Calculated properties

Q: What does r2SCAN+rVV10 give for InGa$_{2}$AsP$_{2}$ (Imm2, #44)?
A: The average volume per atom is 22.6 Å³ per atom.

Task: estimate the r2SCAN+rVV10 result for K4H (P-3m1).
Answer: average volume per atom 50.7 Å³ per atom

Task: estimate the r²SCAN result for RbScMo$_{2}$O$_{8}$ (P-3m1, #164).
Answer: average volume per atom 18.4 Å³ per atom

Q: What does HSE give for Cd2AlSbSe2 (Imm2)?
A: The average volume per atom is 28.9 Å³ per atom.

Q: What does r2SCAN+rVV10 give for SrPt$_{2}$Ge$_{2}$ (P4/nmm, #129)?
A: The average volume per atom is 19.4 Å³ per atom.

Task: estimate the rev-vdW-DF2 result for LiLaSi (P4/nmm, #129).
Answer: average volume per atom 22.3 Å³ per atom

Q: What does r²SCAN give for Tl2Sb (P-62m) (no spin)?
A: The average volume per atom is 31.9 Å³ per atom.

Q: What does r²SCAN give for LaIr3Si2 (P6/mmm)?
A: The average volume per atom is 16.8 Å³ per atom.

Task: estimate the r²SCAN result for Ca$_{4}$MgRh$_{6}$Sb$_{6}$ (Im-3m, #229).
Answer: average volume per atom 20.8 Å³ per atom

Task: estimate the HSE result for Li$_{2}$TeS$_{3}$ (P2$_{1}$/c, #14).
Answer: average volume per atom 20.6 Å³ per atom

Task: estimate the r²SCAN result for Pd2AuTl (I4/mmm).
Answer: average volume per atom 17.3 Å³ per atom

In the lab, KSnF3 (P-1) shows a volume of 19.00 Å³/atom (293 K, diffraction).
Q: What does GGA-PBEsol give for potassium trifluorostannate(II) (R3c, #161)?
A: The average volume per atom is 19.2 Å³ per atom.

Task: estimate the r²SCAN result for Sr2Cd (I4/mmm).
Answer: average volume per atom 40.4 Å³ per atom

Q: What does r²SCAN give for Mg$_{3}$In$_{2}$P$_{4}$ (P-3m1, #164)?
A: The average volume per atom is 22.6 Å³ per atom.

Q: What does r²SCAN give for niobium monohydride (Fm-3m, #225)?
A: The average volume per atom is 10.0 Å³ per atom.

Task: estimate the r2SCAN+rVV10 result for CuSe$_{2}$Br (P2$_{1}$/c, #14).
Answer: average volume per atom 25.0 Å³ per atom

Measurements on LiAlGeO4 (R-3) find a volume of 11.98 Å³/atom (diffraction).
Q: What does r2SCAN+rVV10 give for LiAlGeO4 (R3)?
A: The average volume per atom is 11.9 Å³ per atom.

In the lab, LuSF (R-3m) shows a volume of 18.72 Å³/atom (diffraction).
Q: What does r²SCAN give for LuSF (P4/nmm, #129)?
A: The average volume per atom is 15.3 Å³ per atom.

Q: What does r2SCAN+rVV10 give for InZrS$_{3}$Cl (P2$_{1}$/m, #11)?
A: The average volume per atom is 23.7 Å³ per atom.

Q: What does r²SCAN give for CsPoF5 (P4mm)?
A: The average volume per atom is 23.9 Å³ per atom.

Task: estimate the r²SCAN result for Cs2NaGaF6 (Fm-3m).
Answer: average volume per atom 16.3 Å³ per atom

When ZrCl2 (R3m) is measured, the volume is 21.33 Å³/atom (diffraction).
Q: What does HSE06+D3 give for 3R-zirconium(II) chloride?
A: The average volume per atom is 20.4 Å³ per atom.

Task: estimate the r2SCAN+rVV10 result for CsBCl$_{4}$ (I4$_{1}$/amd, #141).
Answer: average volume per atom 28.7 Å³ per atom

In the lab, Zn2(TeO3)Cl2 (Pccn) shows a volume of 19.34 Å³/atom (123 K, diffraction).
Task: estimate the r2SCAN+rVV10 result for Zn$_{2}$(TeO$_{3}$)Cl$_{2}$ (P2$_{1}$/m, #11).
Answer: average volume per atom 16.8 Å³ per atom

Task: estimate the r2SCAN+rVV10 result for Rb$_{4}$ZnSb$_{2}$ (R-3m, #166).
Answer: average volume per atom 46.4 Å³ per atom

Q: What does r2SCAN+rVV10 give for Rb$_{2}$Cr$_{3}$Se$_{4}$ (Cm, #8)?
A: The average volume per atom is 27.4 Å³ per atom.

Task: estimate the r²SCAN result for Li2Pt2H3 (Cmmm).
Answer: average volume per atom 9.1 Å³ per atom

Task: estimate the r2SCAN+rVV10 result for Ba$_{2}$ZrTe$_{2}$S$_{2}$ (I4/mmm, #139).
Answer: average volume per atom 31.4 Å³ per atom

Task: estimate the r2SCAN+rVV10 result for Ac$_{2}$SnTe$_{4}$Se$_{3}$ (Cmcm, #63).
Answer: average volume per atom 30.7 Å³ per atom

Q: What does r2SCAN+rVV10 give for Ba$_{2}$SnSb$_{2}$ (Immm, #71)?
A: The average volume per atom is 35.7 Å³ per atom.

Task: estimate the r²SCAN result for Zn$_{3}$FeO$_{4}$ (I-42m, #121).
Answer: average volume per atom 11.9 Å³ per atom

Task: estimate the r²SCAN result for Sc$_{2}$Tc$_{3}$Al (P6$_{3}$/mmc, #194).
Answer: average volume per atom 16.8 Å³ per atom